formula, space group, system, experimental value, method, result
FePtPdCo, I-4m2, -, -, SOGGA, net magnetic moment 1.4 μB per atom
tetragonal PtFe6Ni7, #123, pressure: 3 GPa, -, BEEF-vdW, net magnetic moment 1.5 μB per atom
trigonal Co4In3Ni3, #156, cell parameters taken from Co4Pd3Ni3, -, GGA-PBEsol, net magnetic moment 0.7 μB per atom
cubic BeZrIrAl, #216, -, -, r²SCAN, density 8.890 g/cm³; mean distance to the nearest neighbour 2.686 Å; lattice constant a 6.203 Å; mean distance from the Be site to its 8 nearest neighbours 2.686 Å
tetragonal Ba2GaAgO4, #123, -, -, GGA-PBEsol, shear modulus (Hill average) 35.77 GPa; Young's modulus (Hill average) 95.50 GPa; elastic constant C11 155.2 GPa; elastic constant C12 74.35 GPa; elastic constant C13 63.70 GPa
orthorhombic silver aluminum sulfide, #33, -, AgAlS2 (P3m1): volume = 18.14 Å³/atom (diffraction), HSE, volume 21 Å³ per atom
Cu2AlInO4, R-3m, -, -, r2SCAN+D3(BJ)-ATM, static dielectric constant 9
monoclinic ZrW2TiC4, #12, -, -, LDA, density of states within about 0.2 eV of the Fermi level 0.318 states/eV per atom
hexagonal CrCo3, #194, -, -, GGA-PBEsol, formation energy 0.0 eV per atom
Cd3ZnHg2O6, C2/c, -, -, r²SCAN, energy relative to the C2/m order with 67% unlike pairs 1.538 meV/atom
α-tellurium dioxide, -, biaxially strained by +1% in the (001) plane, unstrained TeO2 (P41212): volume = 14.66 Å³/atom (diffraction), SCAN+rVV10, volume 15 Å³ per atom
monoclinic Ba4PbSeI2, #10, -, -, LAK, formation energy -1.6 eV per atom
tetragonal CuMoFe2Pt4, #123, biaxially strained by +1.5% in the (001) plane, -, TM, density of states within about 0.2 eV of the Fermi level 0.618 states/eV per atom; spin polarisation near the Fermi level -18.86 %; largest spin moment on one atom 3.014 μB
cubic Pb2YSbO6, #225, -, -, DD-RSH-CAM, onset of strong absorption (10 per μm) 4.896 eV; reflectance at 589 nm 14.35 %; refractive index at 589 nm 2.219; extinction coefficient at 589 nm 0.000; refractive index at 193 nm 2.525; extinction coefficient at 193 nm 1.669
tetragonal PbMg4Se2Te3, #119, -, -, PET-OMat-S (machine-learned potential), volume 34 Å³ per atom
orthorhombic CaMgSn2O6, #31, -, -, rigid-ion Morse (force field), bulk modulus 161 GPa